We ran hybrid DFT (HSE06) on F on O's site next to a vacancy of O in α-quartz GeO2 (P3121) and found that its net spin moment (charge +1) is 0 μB and its net spin moment (charge -1) is 0 μB.
We ran hybrid DFT (HSE06) on a vacancy of Hf next to a vacancy of O in HfZrO4 (Pc) (an ordered alloy) (remark: the host may rearrange around v_Hf–v_O(0); v_Hf(0) can rearrange into a lower defect; the host may rearrange around v_Hf(0); v_Hf can rearrange into a lower defect) and found that its binding energy (positive if they attract) (between neutral defects) is 6.28 eV.
We ran DD-RSH-CAM on a Va_{Te} center in cesium erbium cadmium telluride (CsErCdTe3) (Cmcm) (Wyck. 8f, x/a = 0, y/b = 0.38, z/c = 0.54) (remark: further charges may be stable; 4f levels left out) and found that its transition level above valence band (+2/0) is 0.90 eV and its transition level below conduction band (+2/0) is 1.65 eV.
When a (100)-oriented surface of STO (P4mm) (half a layer of TiO2 termination above SrO, from the bulk band edges) is calculated with DFT (r2SCAN), the ionization energy is 5.8 eV. Measurements on SrTiO3 (cubic perovskite, Pm-3m) find an ionisation energy of 7.5 eV ((001) face, photoelectron spectroscopy).
We ran DFT (r2SCAN) on the (110) surface of Y3HfN4 (Cmmm) (ending in half a plane of Y over 2 N) and found that its outer atoms move out from slab middle (Y) is -0.17 Å.
When a (100)-oriented surface of Ba2MgSeO6 (Fm-3m) (O termination above 2 Ba, from the bulk band edges) is calculated with DFT (r2SCAN), the electron affinity is 2.1 eV.
When a (112)-oriented surface of Ba2AgTeO6 (I4/m) (O termination above O and O) is calculated with DFT (r2SCAN), the outer atoms move out from slab middle (O) is -0.12 Å.
When a F_{S} center in YPS (Pnma) (growth environment most conducive to this defect, lattice site 4c (0.01, 0.25, 0.32)) is calculated with r2SCAN with HSE06 band edges, the formation energy with Fermi level at valence band top (charge +1) is 0.28 eV and the formation energy with Fermi level at valence band top (charge 0) is 1.17 eV.